First-principles data

Crystal & Symmetry & System & Functional & Remark & Result & observed \\
\hline
BaSr2Zr3O9 & Cmmm & - & rigid-ion Morse (force field) & - & Hill shear modulus 101.4 GPa; Hill Young's modulus EH 256.3 GPa; Hill-averaged Poisson ratio 0.264; isotropic aggregate VP 7.534 km/s; polycrystalline transverse sound velocity 4.266 km/s; θD from elastic constants 579.1 K & - \\
strontium copper cobalt nitride (Sr₄CuCoN₄) & C2/m & -0.5% biaxial strain in the (001) plane & PET-MAD-S 1.6 (machine-learned potential) & - & E_strained − E_unstrained 0.394 meV atom⁻¹; direction-averaged in-plane stress σip (positive for tension) -0.677 GPa & - \\
silver gold telluride (AgAuTe) & Cmcm & - & r2SCAN0 & doubtful: the k-points may have missed a band edge, or a crossing of bands & computed minimum direct band gap 0.686 eV & - \\
ordered ZrS₁.₅Se₀.₅ & - & sheet, +0.8% biaxial strain in its plane & DFT-HSE06 & - & computed minimum direct band gap 1.964 eV & - \\
indium gallium aluminum selenide (In₂GaAlSe₆) & Cm & - & DFT-PBEsol & - & hole effective mass (harmonic mean over directions) 0.693 m_e & - \\
ordered Ge₁.₅Si₁.₅N₄ & R3 & - & MACE-MPA-0 (machine-learned potential) & - & Hill shear modulus 118.2 GPa; Hill Young's modulus EH 299.7 GPa; second-order elastic constant C11 394.8 GPa; second-order elastic constant C12 136.5 GPa; second-order elastic constant C13 110.7 GPa; second-order elastic constant C33 428.6 GPa & - \\
AlBN₂ & P4̄m2 & -3.6% biaxial strain in the (001) plane & DFT-r2SCAN & doubtful & hole effective mass (harmonic mean over directions) 0.841 m_e & - \\
magnesium cadmium zinc oxide (Mg₂CdZn₃O₆) & P3m1 & +3% biaxial strain in the (0001) plane & DFT-PBE & - & computed band gap 0.58 eV & - \\
PbMgSeTe & R3m & - & r2SCAN+rVV10+SOC & - & hole effective mass (harmonic mean over directions) 0.370 m_e & - \\
sodium vanadium oxide (NaVO₂) & C2/m & +1.6% biaxial strain in the (100) plane & PET-OMat-S (machine-learned potential) & - & volume 11.3 A^3/atom & - \\
intermetallic Mn₃Co₃Sn₂ & P4̄m2 & -2.4% biaxial strain in the (001) plane, other dimensions held & DFT-PBEsol & - & avg. NN distance rNN 2.571 angstrom; smallest first-neighbour distance of tin 2.570 angstrom; d_max from Sn to its first coordination shell 2.668 angstrom & - \\
ZrO₂ (zirconia) & P4₂/nmc & at 1.5 GPa & DFT-PBEsol & - & volume 11.0 A^3/atom & ZrO2 (P42/nmc) at ambient pressure: volume 11.16 Å³/atom (diffraction) \\
SnSSe & P63mc & - & PBE+D3(BJ) & - & cell parameter a 3.754 angstrom; unit-cell edge length c 11.78 angstrom; D_calc 5.308 g cm⁻³; avg. NN distance rNN 2.643 angstrom; smallest first-neighbour distance of tin 2.614 angstrom; d_max from Sn to its first coordination shell 2.702 angstrom & - \\
Nb₂C (diniobium carbide) & P3̄m1 & +2.4% biaxial strain in the (0001) plane & DFT-PBE & without LO-TO splitting & ω_max(Γ) 573 cm-1 & - \\
hcp ruthenium & P6₃/mmc & - & MS2 & - & volume 13.5 A^3/atom & volume 13.57 Å³/atom (diffraction) \\
Mg2Cr2Ta2O9 & C2/c & - & PBE+U & - & volume 11.7 A^3/atom & - \\